Simulation summary

Tm$_{5}$NiBi$_{9}$ [P4/n, #85]; GGA-PBE; lattice constant a: 9.783 Å; lattice constant c: 8.991 Å
antiperovskite Y$_{3}$InC, +2.4% isotropic strain within the (110) plane; optB88-vdW; volume: 24.4 Å³ per atom
ordered InGa$_{0.5}$Al$_{0.5}$O$_{3}$ [P$\bar{6}$m2, #187], +2% isotropic strain within the (0001) plane; GGA-PBE (remark: without LO-TO splitting); highest zone-center phonon: 707 cm⁻¹
ordered W$_{0.5}$Mo$_{0.5}$Se$_{2}$, two-dimensional (2D) nanosheet, +2.25% uniaxial strain along the shortest lattice vector; HSE06; electron affinity: 3.63 eV
MoS2, sheet, +1.2% biaxial strain in its plane; GLLB-SC; hole mass (harmonic mean over directions): 1.918 m_e
α-germanium monosulfide, +3.6% isotropic strain within the (100) plane; LDA; volume: 19.9 Å³ per atom; vs lab value: unstrained GeS (Pnma): volume = 20.48 Å³/atom (diffraction)
Li2ThN2 [P-3], at 6 GPa; r²SCAN; calculated band gap: 2.57 eV
Na2SeO [P-6m2]; GGA-PBE; hole mass (harmonic mean over directions): 0.656 m_e
GeSiN$_{2}$O [Cm, #8], -1% isotropic strain within the (001) plane; HSE06@PBE; calculated band gap: 5.28 eV
ZrTaSiGe [Pmm2, #25]; GGA-PBEsol; density: 9.134 g/cm³; mean distance to the nearest neighbour: 2.650 Å; lattice constant a: 3.712 Å; lattice constant b: 7.644 Å; lattice constant c: 4.778 Å; mean distance from the Ta site to its 12 nearest neighbours: 2.892 Å
ScSbSe$_{2}$Te, two-dimensional (2D) nanosheet; LDA (remark: doubtful); ionization energy: 4.80 eV
ordered Hf$_{0.5}$Ti$_{0.5}$WO$_{4}$ [Pmmm, #47], -2.4% isotropic strain within the (010) plane; PET-OMat-S (machine-learned potential) (remark: doubtful: it relaxed to a cell whose proportions differ from the given one's by over 8%); volume: 11.6 Å³ per atom
NbSi$_{3}$C$_{2}$Ge$_{2}$ [Cmm2, #35]; GFN1-xTB (tight binding) (remark: doubtful: it relaxed to a cell whose proportions differ from the given one's by over 8%); volume: 15.9 Å³ per atom
B2 rhodium aluminide [Pm$\bar{3}$m, #221]; AM05; bulk modulus: 212 GPa
ordered Ga$_{0.5}$Al$_{0.5}$P [R3m, #160], shear strain of +3.6% between the [0001] and [1$\bar{1}$00] directions; GGA-PBEsol; lowest optical phonon at the zone centre (negative if imaginary): 76.44 cm⁻¹
La$_{2}$FeAlO$_{6}$ [P4/mmm, #123], under 20 GPa; GGA-PBE; change in volume: -8.398 %
InSe, sheet; GGA-PBE (remark: without LO-TO splitting); highest zone-center phonon: 219 cm⁻¹
TiN [Fm-3m], on the lattice of ScN; PET-OMat-S (machine-learned potential); longitudinal speed of sound in a polycrystal: 7.504 km/s; transverse speed of sound in a polycrystal: 4.465 km/s; elastic Debye temperature: 651.4 K; vs lab value: unstrained TiN (Fm-3m): longitudinal speed of sound = 9.4 km/s (Brillouin scattering), transverse speed of sound = 5.72 km/s (Brillouin scattering), Debye temperature = 650 K
Nb$_{8}$C$_{3}$N$_{5}$ [Pmmm, #47], +1.5% biaxial strain parallel to (001), zero out-of-plane strain; PET-MAD-S 1.6 (machine-learned potential); energy relative to the unstrained cell: 8.649 meV/atom; mean in-plane stress, positive in tension: 7.952 GPa
Sr$_{2}$MnVO$_{6}$ [Pmm2, #25], keeping the Ba$_{2}$MnVO$_{6}$ lattice; r²SCAN; magnetic moment: 0.40 μB per atom
ordered AlTe$_{0.25}$Se$_{0.25}$S$_{0.5}$ [P3m1, #156]; rVV10; calculated band gap: 0.32 eV
Zn5HgTe6 [P3m1]; GGA-PBE; formation energy: -0.39 eV per atom
ordered Ta$_{0.5}$Nb$_{0.5}$HfSi$_{2}$ [Pmmm, #47]; LDA (VWN); density of states within about 0.2 eV of the Fermi level: 0.477 states/eV per atom
ordered PbS$_{0.375}$Se$_{0.625}$ [Pmmm, #47]; MACE-MPA-0 (machine-learned potential); formation energy: -0.56 eV per atom